compound & symmetry & case & measured & theory & remark & result \\
\hline
AlB2-type MgB$_{2}$ & #191 & - & volume = 9.68 Å³/atom (diffraction) & PBEsol & - & mean atomic volume 9.5 A^3/atom \\
Cu$_{12}$Sb$_{4}$S$_{13}$ & #217 & - & a = 10.34 Å (tetrahedrite) & r2SCAN-L & - & length of lattice vector a 10.349 Å \\
D022 Pd$_{3}$Ta & #139 & - & - & revPBE+D3 & - & net spin moment 0.00 μ_B/atom \\
B1 LiH & - & on the r2SCAN structure & - & r2SCAN with spin-orbit coupling & - & theoretical direct band gap 3.63 eV \\
cubic SiB$_{6}$ & - & - & - & r2SCANh & from a calculation that gave no moduli & C$_{11}$ 428 GPa; C$_{12}$ 22.7 GPa; C$_{13}$ 22.7 GPa; C$_{33}$ 428 GPa; C$_{44}$ -14.4 GPa; C$_{66}$ -14.4 GPa \\
CdEuGeS$_{4}$ & #40 & on the r2SCAN structure & band gap = 2.5 eV (orthorhombic) & PBE0 & - & theoretical direct band gap 2.85 eV \\
Co$_{3}$Nb & #186 & - & - & B3LYP & - & length of lattice vector a 4.825 Å; unit-cell parameter c 15.816 Å \\
YCd4O(BO3)3 & Cm & - & - & r2SCAN+D3 & - & length of lattice vector a 7.903 Å; b-axis length 15.674 Å; unit-cell parameter c 3.477 Å; lattice angle β 99.90 ° \\
PdK$_{2}$Se$_{10}$ & #55 & - & - & AM05 & - & mean atomic volume 30.4 A^3/atom \\
Al$_{2}$Ce & #227 & - & - & vdW-DF-cx & - & C$_{33}$ 165 GPa; C$_{44}$ 41.3 GPa; C$_{66}$ 41.3 GPa \\
SnP$_{2}$S$_{6}$ & #146 & - & - & BEEF-vdW & - & formation energy per atom -0.29 eV/atom \\
defect chalcopyrite Ga$_{2}$ZnS$_{4}$ & - & - & - & r2SCAN+D4 & - & formation energy per atom -0.90 eV/atom \\
In$_{2}$CdS$_{4}$ & #227 & - & a = 10.82 Å & rev-vdW-DF2 & - & length of lattice vector a 10.938 Å \\
Ba$_{5}$B$_{3}$O$_{9}$F & #62 & - & volume = 16.12 Å³/atom (293 K, diffraction) & HSEsol & - & mean atomic volume 15.8 A^3/atom \\
Ba$_{6}$SbB$_{3}$S$_{12}$ & #14 & - & volume = 25.59 Å³/atom (293 K, diffraction) & B3LYP & it relaxed far from the starting structure & mean atomic volume 27.9 A^3/atom \\
W5B21 & P63/m & - & - & r2SCANh & perhaps far from converged in the k-mesh & G$_{iso}$ 263 GPa; polycrystalline Young's modulus E 611 GPa; Poisson's ratio of a randomly oriented polycrystal 0.161 \\